Simulation summary

r2SCAN meta-GGA gives hexagonal silicon(IV) sulfide in P6_222 a V/N of 26.3 Å^3/atom. As measured, SiS2 (I-42d) has a volume of 21.34 Å³/atom (diffraction).
DFT (PBEsol) gives orthorhombic diniobium pentoxide in Cmmm a V/N of 13.7 Å^3/atom. Measurements on Nb2O5 (C2/c) find a volume of 11.91 Å³/atom (diffraction).
PET-OMAD-S+D3(BJ) (machine-learned potential) gives anatase-type zirconium(IV) oxide a V/N of 14.0 Å^3/atom. Experimentally, ZrO2 (P21/c) has a volume of 11.72 Å³/atom (diffraction).
DFT (PBEsol) gives rock-salt nickelous oxide (at 20 GPa) (remark: doubtful) a V/N of 8.0 Å^3/atom. As measured, NiO (Fm-3m) at ambient pressure has a volume of 9.08 Å³/atom (diffraction).
DFT (PBE) predicts that orthorhombic AuCoSe2 in Amm2 (remark: doubtful) has a V/N of 23.2 Å^3/atom.
MACE-MPA-0 (machine-learned potential) predicts that cubic V4Ni4SnSi3 in P-43m (-2.4% uniaxial strain along [111]) has a V/N of 14.4 Å^3/atom.
SevenNet-l3i5 (machine-learned potential) gives orthorhombic Ti3Al5 in Pmmm (+1% uniaxial strain along [100]) a V/N of 16.1 Å^3/atom.
MACE-MPA-0 (machine-learned potential) predicts that cubic rubidium hexabromoantimonate(IV) in Fm-3m (-2% biaxial strain in the (001) plane) has a V/N of 36.7 Å^3/atom. When unstrained Rb2SbBr6 (I41/amd) is measured, the volume is 34.54 Å³/atom (diffraction).
DFT-LDA predicts that orthorhombic TaNbP2 in Imm2 (+1% biaxial strain in the (010) plane) has a V/N of 15.5 Å^3/atom.
DFT (PBE) gives orthorhombic CrMoN2 in Pmm2 (-1% biaxial strain in the (001) plane) a V/N of 9.1 Å^3/atom.
r2SCAN meta-GGA gives tetragonal CdMg4O5 in I-4m2 a V/N of 12.7 Å^3/atom.
DFT (PBEsol) gives rhombohedral Sc2In2GaN5 in R3m (-1% biaxial strain in the (0001) plane) a V/N of 11.2 Å^3/atom.
DFT (PBEsol) predicts that cubic perovskite lanthanum titanium trioxide has a V/N of 11.9 Å^3/atom. As measured, it has a volume of 12.05 Å³/atom (diffraction).
PET-OMAD-S (machine-learned potential) gives trigonal YSc2N3 in P-3m1 a V/N of 12.2 Å^3/atom.
SevenNet-l3i5 (machine-learned potential) gives cubic indium metal in Im-3m (-2% uniaxial strain along [111]) a V/N of 27.9 Å^3/atom. In the lab, unstrained In (I4/mmm) shows a volume of 26.02 Å³/atom (diffraction).
r2SCAN meta-GGA gives luzonite Ga3AlAs4 in P-43m a V/N of 22.9 Å^3/atom.
r2SCAN meta-GGA predicts that tetragonal copper indium selenide in P-4m2 (-1% biaxial strain in the (001) plane) has a V/N of 24.4 Å^3/atom. Measurements on unstrained CuInSe2 (I-42d) find a volume of 24.29 Å³/atom (diffraction).
r2SCAN+rVV10 predicts that orthorhombic Ca2BiNbO6 in Amm2 has a V/N of 20.6 Å^3/atom.
PBEsol+D3 predicts that monoclinic CaCdBr4 in C2/m has a V/N of 27.9 Å^3/atom.
PBE+D3(BJ) predicts that hexagonal TiMoSe4 in P-6m2 (+0.75% uniaxial strain along [0001]) has a V/N of 20.4 Å^3/atom.
DFT (PBE) predicts that GeSiCSn in Pmm2 has a V/N of 18.7 Å^3/atom.
PET-OMat-S (machine-learned potential) predicts that rhombohedral CoTi in R-3m has a V/N of 13.6 Å^3/atom.
DFT (PBEsol) predicts that Pt2CdZn in P4/mmm has a V/N of 15.3 Å^3/atom. In the lab, it shows a volume of 15.22 Å³/atom (diffraction).
rigid-ion Morse (force field) predicts that Zn2TiSiO6 in P4/mmm has a V/N of 10.1 Å^3/atom.
CHGNet 0.3.0+D3(BJ) (machine-learned potential) gives rhombohedral lithium nitrate in R-3c a V/N of 9.7 Å^3/atom.
DFT (PBE) predicts that Zr3WGe3Si5 in P2 has a V/N of 16.4 Å^3/atom.
DFT (PBEsol) gives tetragonal MgSr2TeO6 in P4/mmm a V/N of 12.9 Å^3/atom.
PET-MAD-S 1.6 (machine-learned potential) gives titanium(IV) oxide-II (-0.5% uniaxial strain along [001]) a V/N of 10.2 Å^3/atom. Experiment gives unstrained TiO2 (P42/mnm) a volume of 10.38 Å³/atom (diffraction).
DFT (PBE) predicts that hexagonal ScAlCO in P6_3mc has a V/N of 11.8 Å^3/atom. As measured, ScAlCO (R-3m) has a volume of 11.55 Å³/atom (293 K, diffraction).
PBE+U gives monoclinic NaMnF5 in C2/c a V/N of 14.3 Å^3/atom.
DFT (PBEsol) gives tetragonal dimolybdenum boride in I4/mcm (-2% biaxial strain in the (001) plane) a V/N of 11.7 Å^3/atom. Experiment gives unstrained Mo2B (I4/mcm) a volume of 12.15 Å³/atom (diffraction).
r2SCAN meta-GGA gives LiCaSn in P-6m2 a V/N of 25.0 Å^3/atom.